DFT results

We ran PBE on intermetallic VMnCoGa (space group P-43m) and found that its magnetization M is 0.03 μB/atom. In the lab, VMnCoGa (alloy, Fm-3m) shows a saturation moment per atom of 0.0925 μB (5 K, magnetization).
When KAgCrF6 (space group Imma) is calculated with PBE+U, the magnetization M is 0.22 μB/atom.
When Ca3MnO4F (space group Cc) is calculated with PBE+U, the magnetization M is 0.44 μB/atom.
When vanadium nickel silicide (VNiSi) (space group F-43m) ((111) in-plane biaxial strain of +3%) is calculated with LDA, the magnetization M is 0.31 μB/atom.
When zirconium manganese aluminum arsenide (ZrMn6Al3As3) (space group P-6m2) ((0001) in-plane biaxial strain of +1.5%) is calculated with PBE, the magnetization M is 0.93 μB/atom.
When Cu2SiO4 (space group I41/amd) is calculated with LDA, the magnetization M is 0.00 μB/atom.
When a two-dimensional crystal of vanadium tin sulfide (VSn3S8) (ε_biax = +0.75% in plane) is calculated with PBEsol (remark: doubtful: the cells may be in different spin or electronic states, so their differences needn't come from the stated change), the magnetization M is 0.08 μB/atom.
We ran LDA on spinel CdCr2S4 (space group Fd-3m) and found that its magnetization M is 0.86 μB/atom. When it is measured, the saturation moment per atom is 0.8286 μB (single crystal, 4.5 K, SQUID magnetometry at 1 T).
We ran rSCAN on potassium sodium vanadium fluoride (KNaVF6) (space group F-43m) (+2% (001) biaxial strain, out-of-plane dimension fixed) and found that its magnetization M is 0.11 μB/atom.
We ran rSCAN on MnFeNi2 (space group C2/m) (+2% uniaxial strain along [100]) (remark: not the ground state) and found that its magnetization M is 1.93 μB/atom.
When triclinic nickel metavanadate (under uniaxial strain of +2% in the [001] direction, other dimensions fixed) is calculated with PBEsol, the magnetization M is 0.22 μB/atom.
When calcium ruthenium niobium oxide (Ca2RuNbO6) (space group P4/mmm) is calculated with PBE, the magnetization M is 0.11 μB/atom.